Simulation summary

magnesium manganese telluride (Mg3MnTe4) (P-4m2, No. 115); PBE; largest local magnetic moment (spin contribution) 4.165 Bohr magnetons
4H-barium manganese trioxide; BLYP (remark: not the ground state); largest local magnetic moment (spin contribution) 2.642 Bohr magnetons; vs experiment: BaMnO3 (P63cm): ordered moment 1.31 μB (for Mn, at 1.7 K, by neutron diffraction, on a powder)
silver chromium disulfide (R3m, No. 160), (11-20) surface plane, 6.9 Å thick film; PBEsol; largest local magnetic moment (spin contribution) 2.899 Bohr magnetons
cesium sodium cobalt fluoride (Cs2NaCoF6) (R-3m, No. 166); PBE0; largest local magnetic moment (spin contribution) 3.309 Bohr magnetons
lithium manganese rhodium oxide (LiMnRhO4) (Imma, No. 74); PBEsol; largest local magnetic moment (spin contribution) 2.744 Bohr magnetons
nickel gallium silicide (Ni6GaSi) (P4/mmm, No. 123); PBE; largest local magnetic moment (spin contribution) 0.155 Bohr magnetons
ordered CdSe0.5Te0.5 (P3m1, No. 156), bismuth substituting for tellurium, 1 out of 9; HSEsol; largest local magnetic moment (spin contribution) 0.659 Bohr magnetons
chromium sulfur bromide (Pmmn, No. 59); LDA; largest local magnetic moment (spin contribution) 3.028 Bohr magnetons; vs experiment: ordered moment 3.09 μB (for Cr, at 1.8 K, by neutron diffraction, on a powder)
FeBr3 (R-3), under -2.4% of biaxial strain in the (0001) plane; rVV10; largest local magnetic moment (spin contribution) 3.586 Bohr magnetons; vs experiment: unstrained FeBr3 (R-3): ordered moment 4.9 μB (single crystal, for Fe, 4.8 K, single-crystal neutron diffraction)
tantalum vanadium molybdenum oxide (TaV2MoO6) (R3, No. 146); r2SCAN+rVV10; largest local magnetic moment (spin contribution) 2.079 Bohr magnetons
SrTaNO2 (C2/m, No. 12), neutral tantalum vacancy (site 2 of 3), 40 atoms per supercell; r²SCAN; largest local magnetic moment (spin contribution) 0.889 Bohr magnetons
titanium vanadium oxide (TiVO4) (Cmmm, No. 65), (1 0 0) surface plane, 12.8 Å thick film; HSE06 (remark: doubtful: differences from other cells or methods may come from unequal k-meshes, smearings or other settings); largest local magnetic moment (spin contribution) 0.757 Bohr magnetons
iron aluminum fluoride (FeAlF5) (Immm, No. 71); PBEsol; largest local magnetic moment (spin contribution) 3.309 Bohr magnetons
VNiSi (F-43m), (110) surface, 9.6 Å film; PBEsol; largest local magnetic moment (spin contribution) 0.000 Bohr magnetons
spinel CdCr2S4 (Fd-3m); PBE; largest local magnetic moment (spin contribution) 2.721 Bohr magnetons; vs experiment: ordered moment 3 μB (normal cubic spinel, single crystal, for Cr, 2 K, SQUID magnetometry)
chromium iron bromide (CrFeBr6) (R3, No. 146), 2D sheet, thickness 1 layer; rev-vdW-DF2 (remark: not the ground state); largest local magnetic moment (spin contribution) 3.743 Bohr magnetons
Li2CdMn3O8 (R-3m); PBE+U; largest local magnetic moment (spin contribution) 3.151 Bohr magnetons
vacancy-ordered double perovskite Cs2PdI6, neutral cesium vacancy, 36 atoms per supercell; HSE03; largest local magnetic moment (spin contribution) 0.041 Bohr magnetons
titanium chromium sulfide (TiCrS4) (P2/m, No. 10); HSEsol; largest local magnetic moment (spin contribution) 2.837 Bohr magnetons
K2NiO2 (I4/mmm); r²SCAN; largest local magnetic moment (spin contribution) 1.284 Bohr magnetons
potassium tin chloride (KSn2Cl5) (Fmmm, No. 69), neutral interstitial lithium atom, 32 atoms per supercell; PBE; largest local magnetic moment (spin contribution) 0.118 Bohr magnetons
ordered MnS0.5Te0.5 (R3m, No. 160), (11-20) surface plane, 8.3 Å thick film; PBE; largest local magnetic moment (spin contribution) 4.381 Bohr magnetons
lithium vanadium fluoride (LiVF3) (R3c, No. 161); PBEsol (remark: doubtful); largest local magnetic moment (spin contribution) 2.204 Bohr magnetons
muriate of potash, sulfur substituting for chlorine, 1 out of 16; PBEsol (remark: doubtful); largest local magnetic moment (spin contribution) 0.751 Bohr magnetons